DFT-PBE run on Na(001) (Pm-3n, no. 223), film thickness 4.1 Å finished: density of states within about 0.2 eV of the Fermi level = 0.985 states/eV per atom
DFT-PBEsol run on TaNbAsP (Imm2), (010) surface, 10.2 Å film finished: density of states within about 0.2 eV of the Fermi level = 0.564 states/eV per atom
DFT-PBEsol run on CeSi(010) (Pnma, no. 62), film thickness 3.8 Å finished: density of states within about 0.2 eV of the Fermi level = 3.526 states/eV per atom, spin polarisation near the Fermi level = 95.24 %, largest spin moment on one atom = 0.879 μB
optB88-vdW run on BiInCuZr (P4/nmm, no. 129) finished: density of states within about 0.2 eV of the Fermi level = 0.448 states/eV per atom
DFT-PBE run on CoFe₂(110) (Cmme, no. 67), film thickness 5.8 Å finished: density of states within about 0.2 eV of the Fermi level = 1.001 states/eV per atom, spin polarisation near the Fermi level = -62.43 %, largest spin moment on one atom = 2.825 μB
DFT-r2SCAN run on TaN (P-6m2, no. 187) finished: density of states within about 0.2 eV of the Fermi level = 0.028 states/eV per atom
DFT-PBEsol run on AuLa(010) (Cmcm, no. 63), film thickness 5.7 Å finished: density of states within about 0.2 eV of the Fermi level = 1.147 states/eV per atom
DFT-PBEsol run on Mn₂Sb(100) (P4/nmm, no. 129), film thickness 7.7 Å (remark: not the ground state) finished: density of states within about 0.2 eV of the Fermi level = 0.883 states/eV per atom, spin polarisation near the Fermi level = -10.88 %, largest spin moment on one atom = 3.335 μB
DFT-PBEsol run on FeNi₃, (111)-oriented film, about 8 Å thick, with palladium in place of the outermost nickel (remark: doubtful) finished: density of states within about 0.2 eV of the Fermi level = 0.745 states/eV per atom, spin polarisation near the Fermi level = -51.65 %
DFT-PBE run on B1 TaC(110), film thickness 9.4 Å finished: density of states within about 0.2 eV of the Fermi level = 0.366 states/eV per atom
DFT-PBE run on hcp Hf(10-10) (P6₃/mmc, no. 194), film thickness 8.2 Å finished: density of states within about 0.2 eV of the Fermi level = 1.280 states/eV per atom
DFT-PBE run on NbZrN₂(11-20) (P-6m2, no. 187), film thickness 7.7 Å finished: density of states within about 0.2 eV of the Fermi level = 0.660 states/eV per atom
DFT-PBE run on D019 Co₃Nb(0001), film thickness 6.2 Å finished: density of states within about 0.2 eV of the Fermi level = 1.892 states/eV per atom
DFT-r2SCAN run on Ru₂CrLi(110) (Fm-3m, no. 225), film thickness 10.3 Å (remark: doubtful) finished: density of states within about 0.2 eV of the Fermi level = 0.886 states/eV per atom
LDA (VWN) run on FeI₂ (P-3m1, no. 164) (remark: not the ground state) finished: density of states within about 0.2 eV of the Fermi level = 1.271 states/eV per atom, mean Fermi velocity = 0.854 10⁵ m/s, spin polarisation near the Fermi level = -97.66 %, largest spin moment on one atom = 3.393 μB; vs measured: ordered moment 3.7 μB (for Fe)
DFT-PBEsol run on ordered PtGe₀.₅Si₀.₅, (001)-oriented film, about 7 Å thick, orientation given in the ordered crystal's axes, with lead in place of the outermost germanium finished: density of states within about 0.2 eV of the Fermi level = 0.386 states/eV per atom
rSCAN run on Al(111), film thickness 6.9 Å (remark: doubtful) finished: density of states within about 0.2 eV of the Fermi level = 0.330 states/eV per atom
DFT-PBE run on rock-salt HfC (Fm-3m), (110) surface, 9.7 Å film finished: density of states within about 0.2 eV of the Fermi level = 0.314 states/eV per atom
RPBE run on Ta2Se (P4/nmm), (100) surface, 6.7 Å film finished: density of states within about 0.2 eV of the Fermi level = 0.836 states/eV per atom
DFT-PBE run on Sc2Co (I4/mcm), (101) surface, 6.3 Å film finished: density of states within about 0.2 eV of the Fermi level = 1.196 states/eV per atom
rev-vdW-DF2 run on CoPtSi₄(11-20) (R-3m, no. 166), film thickness 7.7 Å finished: density of states within about 0.2 eV of the Fermi level = 0.416 states/eV per atom
DFT-PBEsol run on FeSi-type CrSi(001), film thickness 11.4 Å (remark: doubtful) finished: density of states within about 0.2 eV of the Fermi level = 1.038 states/eV per atom
r2SCAN+SOC run on ThWB4 (Cmmm), (010) surface, 14.4 Å film finished: density of states within about 0.2 eV of the Fermi level = 0.316 states/eV per atom
DFT-PBEsol run on ordered Hf₀.₄Zr₀.₆N(010) (Immm, no. 71), film thickness 4.5 Å finished: density of states within about 0.2 eV of the Fermi level = 0.479 states/eV per atom